24R-SiC [R3m], +1.2% uniaxial deformation along [1-100]
functional: PBE
lattice parameter a: 3.121 angstrom
c lattice constant: 60.67 angstrom
calculated density: 3.144 g/cm^3
mean nearest-neighbour (NN) spacing: 1.899 angstrom
shortest Si–neighbor distance in the first coordination shell: 1.898 angstrom
d<sub>max</sub> from Si to its first coordination shell: 1.910 angstrom
experimental value: unstrained SiC (27R, R3m): a = 3.08, c = 68 Å; unstrained SiC (4H, P63mc): density 3.211 g/cm³

ReW<sub>3</sub> [R-3m], in the W<sub>3</sub>Mn lattice
functional: LDA
mean nearest-neighbour (NN) spacing: 2.641 angstrom
avg. NN distance at the Re site (8 neighbors): 2.647 angstrom

Mo3S5Te, sheet
functional: PBEsol
m<sub>h</sub>* (harmonic average over directions): 0.667 m0

TlCsBrF<sub>2</sub> [Imm2]
functional: PBEsol
remark: doubtful
effective mass of electrons: 0.65 m0

Ga<sub>2</sub>In<sub>4</sub>Se<sub>5</sub>S, nanosheet, under an in-plane biaxial strain of +0.75%
functional: PBEsol
remark: doubtful
m<sub>h</sub>* (harmonic average over directions): 2.700 m0

ordered Na<sub>0.5</sub>Li<sub>0.5</sub>AlO<sub>2</sub> [C222<sub>1</sub>]
functional: optB88-vdW
m<sub>h</sub>* (harmonic average over directions): 2.696 m0

ordered ScIn<sub>0.5</sub>Al<sub>0.5</sub>O<sub>3</sub> [R3], under biaxial strain of +2% in the (0001) plane
functional: LDA
computed E<sub>g</sub>^dir: 3.500 eV

NbPtSi [F-43m]
functional: MACE-MPA-0 (machine-learned potential)
B<sub>0</sub>: 184 GPa

Bi<sub>2</sub>GaTl [P4/mmm]
functional: rSCAN
remark: doubtful: the k-mesh, or the interpolation on it, may be too coarse
DOS within ~0.2 eV of E<sub>F</sub>: 0.454 states/eV per atom
Fermi velocity averaged over the Fermi surface: 7.300 10⁵ m/s

Co2PF [R-3m]
functional: LDA
DOS within ~0.2 eV of E<sub>F</sub>: 0.686 states/eV per atom
Fermi velocity averaged over the Fermi surface: 2.725 10⁵ m/s

AlZr [P4/mmm]
functional: PBE
cell volume per atom: 19 Å³ per atom

NiCr2Se4 [Fd-3m]
functional: PBE
remark: doubtful
cell volume per atom: 20 Å³ per atom

ordered Mg<sub>0.2</sub>Zn<sub>0.8</sub>O [C2/m]
functional: HSE06@PBE
computed E<sub>g</sub>^dir: 3.629 eV
experimental value: Mg0.2Zn0.8O (alloy, Fm-3m): smallest direct gap 4.73 eV (film, abstract says band gap)

Ni<sub>3</sub>Ag<sub>2</sub>SbO<sub>8</sub> [R-3m], under 4 GPa
functional: PBEsol
DOS within ~0.4 eV of E<sub>F</sub>: 0.439 states/eV per atom
spin polarization near the Fermi level: 69.53 %
largest single-site spin moment (m<sub>max</sub>): 0.762 μ_B

VNbO4 [P-4m2], on the lattice of AlNbO4
functional: PBEsol
mean nearest-neighbour (NN) spacing: 1.947 angstrom
avg. NN distance at the V site (4 neighbors): 1.956 angstrom

VCuNaO<sub>4</sub> [Cmcm]
functional: PBEsol
spin polarization near the Fermi level: -60.02 %
largest single-site spin moment (m<sub>max</sub>): 0.603 μ_B

Al<sub>2</sub>RhRu [Pm]
functional: PET-MAD-S 1.6 (machine-learned potential)
energy per atom referenced to the P2/m structure: -2.89 meV per atom

ordered Ga<sub>0.5</sub>Al<sub>0.5</sub>P<sub>0.5</sub>Sb<sub>0.5</sub> [R3m]
functional: PBEsol
m<sub>h</sub>* (harmonic average over directions): 0.147 m0
arithmetic mean of the Voigt and Reuss shear moduli: 37.65 GPa
VRH-averaged elastic modulus E: 94.99 GPa
second-order elastic constant C<sub>11</sub>: 124.1 GPa
second-order elastic constant C<sub>12</sub>: 41.04 GPa

Ga<sub>3</sub>Al<sub>4</sub>P<sub>5</sub>As<sub>2</sub> [R3m]
functional: PBEsol
lattice parameter a: 3.905 angstrom
c lattice constant: 66.88 angstrom
calculated density: 3.508 g/cm^3
mean nearest-neighbour (NN) spacing: 2.379 angstrom

ordered Mg<sub>0.5</sub>Zn<sub>0.5</sub>Se [R-3m], -2% uniaxial deformation along [0001]
functional: PET-OMat-S (machine-learned potential)
cell volume per atom: 20 Å³ per atom

Cr3MnSe4 [P2/m], +1.2% uniaxial strain along [100]
functional: PET-OMat-S (machine-learned potential)
strain energy per atom: 0.437 meV per atom
uniaxial stress (tension positive): 0.623 GPa

double perovskite InAgCs<sub>2</sub>Br<sub>6</sub>
functional: PBE
lattice parameter a: 11.21 angstrom
calculated density: 4.562 g/cm^3
mean nearest-neighbour (NN) spacing: 2.995 angstrom
experimental value: a = 11 Å (cubic double perovskite, powder, XRD)

LuYLa<sub>2</sub>O<sub>6</sub> [P3m1], +1% uniaxial deformation along [11-20]
functional: PBE
lattice parameter a: 3.780 angstrom
c lattice constant: 11.93 angstrom
calculated density: 7.107 g/cm^3
mean nearest-neighbour (NN) spacing: 2.326 angstrom
shortest La–neighbor distance in the first coordination shell: 2.303 angstrom
d<sub>max</sub> from La to its first coordination shell: 2.752 angstrom

GaCdPtLi [F-43m]
functional: PBEsol
remark: doubtful
calculated density: 10.32 g/cm^3

CrTe<sub>2</sub> [Pa-3], ferromagnetic order
functional: LAK
remark: doubtful
ΔH<sub>f</sub>: -0.2 eV/atom

SnHfBiLiO<sub>6</sub> [F-43m], under 9 GPa
functional: r²SCAN
cell volume per atom: 13 Å³ per atom

BiAgCs<sub>2</sub>Br<sub>6</sub> [Fm-3m], -2.25% uniaxial deformation along [111]
functional: PBEsol
computed band gap: 1.0 eV
experimental value: unstrained BiAgCs2Br6 (cubic double perovskite, Fm-3m): band gap 2.12 eV (single crystal, 300 K, UV-visible absorption)

ordered W<sub>0.5</sub>Mo<sub>0.5</sub>S<sub>0.75</sub>Se<sub>1.25</sub> [Cm]
functional: PBE+D3(BJ)
m<sub>h</sub>* (harmonic average over directions): 0.822 m0

Cu<sub>3</sub>Pt [R-3m], in the CoCu<sub>3</sub> lattice
functional: PBEsol
DOS within ~0.2 eV of E<sub>F</sub>: 0.296 states/eV per atom
Fermi velocity averaged over the Fermi surface: 9.420 10⁵ m/s
direction-averaged Drude plasma frequency: 8.107 eV
basal-plane Drude plasma energy ħω_p: 8.624 eV
c-axis Drude plasma frequency: 6.960 eV
⟨ρλ⟩ (orientational average): 7.349 10⁻¹⁶ Ω m²

wurtzite ZnSe [P6<sub>3</sub>mc], under biaxial strain of -3% in the (0001) plane
functional: PBE0@PBE
computed E<sub>g</sub>^dir: 2.939 eV
experimental value: unstrained ZnSe (wurtzite, P63mc): band gap 2.8 eV

Hf<sub>2</sub>LaKO<sub>6</sub> [I-42m], under uniaxial strain of +3% in the [001] direction, other dimensions fixed
functional: MACE-MPA-0+D3(BJ) (machine-learned potential)
remark: without LO-TO splitting
maximum zone-center phonon frequency (no LO-TO splitting): 731 cm^-1

NbVCN [R3m]
functional: PBEsol
remark: doubtful: it includes the strain energy of another functional's geometry
ΔH<sub>f</sub>: -0.9 eV/atom